First-principles data

formula, symmetry, case, theory, remark, result, experiment
triclinic NaGaP2Se3S3, P1, -, PET-OMat-S+D3(BJ) (machine-learned potential), -, minimum optical phonon frequency ω_min at the Γ point (imaginary modes negative) 48.06 cm⁻¹, -
tetragonal Au2InSn3, P-4m2, -, PBEsol, -, heat of formation -0.2 eV per atom, -
trigonal LaCu2InO4, P-3m1, biaxially strained by -1.5% in the (0001) plane, r²SCAN, -, V/N 16 A^3/atom, -
monoclinic Mo2TiS5Se, Cm, -, PBEsol, -, calculated band gap 0.0 eV, -
scheelite-type LuVO4, I4_1/a, -, r²SCAN, -, calculated band gap 2.9 eV, LuVO4 (I41/amd): band gap = 3.8 eV (single crystal)
trigonal RbCaSbI6, P312, "(0001)-plane biaxial strain: +1.5%, cell clamped out of plane", DD-r2SCANH, -, calculated band gap 4.2 eV, -
orthorhombic HfZr2WN4, Pmm2, -, MS-B86bl, doubtful: it includes the strain energy of another functional's geometry, heat of formation -1.1 eV per atom, -
FeCoNi2, P4/mmm, -, PBEsol, -, magnetization M 1.4 μB/atom, -
monoclinic Y2SnTe4, C2/m, -, AM05, -, calculated band gap 0.4 eV, -
tetragonal TiNi5Al4, P4/mmm, -, MACE-MPA-0 (machine-learned potential), without LO-TO splitting, top zone-centre optical mode 331 cm⁻¹, -
cubic ZrRuNiGa, F-43m, -, HSE06, without LO-TO splitting, top zone-centre optical mode 220 cm⁻¹, -
orthorhombic GaAlN2, Pmn2_1, biaxially strained by -1.5% in the (001) plane, PBEsol on HSE06 bands + spin-orbit coupling, -, "isotropic average of the electron mobility at T = 300 K 890.7 cm²/Vs; average electron mobility in the strained plane at 300 K 942.4 cm²/Vs; cross-plane electron mobility (normal to the strained plane, 300 K) 787.3 cm²/Vs; 300 K hole mobility μ_p, avg. over crystal directions 73.53 cm²/Vs; μ_h (strain-plane average, 300 K) 92.69 cm²/Vs; out-of-plane hole mobility at 300 K (normal to the strain plane) 35.21 cm²/Vs", "Al0.5Ga0.5N (alloy, P63mc): electron mobility = 33.6 cm²/(V s) (film, doped, 1.4e+18 carriers per cm³, 295 K, Hall mobility, van der Pauw Hall effect); Al0.5Ga0.5N (alloy, wurtzite, P63mc): hole mobility = 2.7 cm²/(V s) (film, 2.2e+17 carriers per cm³, p-type, Mg-doped, on AlN/sapphire template)"
trigonal Ta3Zr2CN4, P3m1, -, SevenNet-l3i5 (machine-learned potential), -, G_VRH 149.5 GPa; Hill Young's modulus E_H 386.0 GPa; stiffness matrix element C11 500.4 GPa; stiffness matrix element C12 200.7 GPa; stiffness matrix element C13 179.9 GPa; stiffness matrix element C33 666.9 GPa, -
hexagonal BaGa5, P6/mmm, -, HSE06, -, V/N 23 A^3/atom, -
rhombohedral BaBi2B2O7, R32, -, PBEsol, -, average ε_∞ 4.458; orientationally averaged refractive index in the long-wavelength limit 2.111; birefringence Δn (n_e − n_o) -0.297, -
trigonal BaPtBiO6, P312, [11-20] axis strained uniaxially by -1%, v2-sregTM, -, "near-Fermi-level density of states (DOS, window half-width ≈ 0.2 eV) 0.874 states/eV per atom", -
rhombohedral In5N2As3, R3m, at p = 3 GPa, WC, -, "near-Fermi-level density of states (DOS, window half-width ≈ 0.2 eV) 0.097 states/eV per atom", -
LaLu3Se4F4, Imm2, -, SevenNet-0 (machine-learned potential), -, heat of formation -2.8 eV per atom, -
trigonal Zr2Pd4ZnAl, P-3m1, -, PBEsol, -, calculated band gap 0.0 eV, -
orthorhombic AuPd, Pmmn, fixed AuCu cell, HSE06, -, "near-Fermi-level density of states (DOS, window half-width ≈ 0.2 eV) 0.356 states/eV per atom; mean Fermi velocity ⟨v_F⟩ 7.846 10⁵ m/s", -
monoclinic CaZn2PI3, Pm, -, LDA, -, minimum optical phonon frequency ω_min at the Γ point (imaginary modes negative) 25.05 cm⁻¹, -
SrCaS2, R-3m, "+3% biaxial strain in the (10-10) plane, other dimensions held", SCAN+rVV10, -, strain energy 19.23 meV atom⁻¹; direction-averaged in-plane stress σ_ip (positive for tension) 3.798 GPa, -
B20 NiSi, -, biaxially strained by -1% in the (001) plane, PBEsol, -, V/N 11 A^3/atom, unstrained NiSi (Pnma): volume = 12.15 Å³/atom (diffraction)
rhombohedral NaAuICl, R3m, -, optPBE-vdW, -, minimum optical phonon frequency ω_min at the Γ point (imaginary modes negative) 48.24 cm⁻¹, -
BaSn2Te3, P-3m1, -, PBEsol, -, V/N 35 A^3/atom, -
TiTa2CN2, P3m1, -, PET-OMat-S (machine-learned potential), -, V/N 11 A^3/atom, -
cubic NaTl2AlF6, Fm-3m, -, BLYP, without LO-TO splitting, top zone-centre optical mode 501 cm⁻¹, -
hexagonal BaAgSn, P-6m2, -, AM05, -, mean Fermi velocity ⟨v_F⟩ 5.363 10⁵ m/s, -
monoclinic Ti4MoWC4, Pm, -, mBEEF, -, "near-Fermi-level density of states (DOS, window half-width ≈ 0.2 eV) 0.287 states/eV per atom", -
VGaRu2, P4/mmm, -, r2SCAN-L, -, "near-Fermi-level density of states (DOS, window half-width ≈ 0.2 eV) 0.424 states/eV per atom; mean Fermi velocity ⟨v_F⟩ 3.396 10⁵ m/s", -
orthorhombic LiZr3, Pmmn, -, SevenNet-l3i5 (machine-learned potential), -, heat of formation 0.1 eV per atom, -
tetragonal SrHf2Pt2, I4/mmm, -, PET-OMat-S (machine-learned potential), -, heat of formation -0.9 eV per atom, -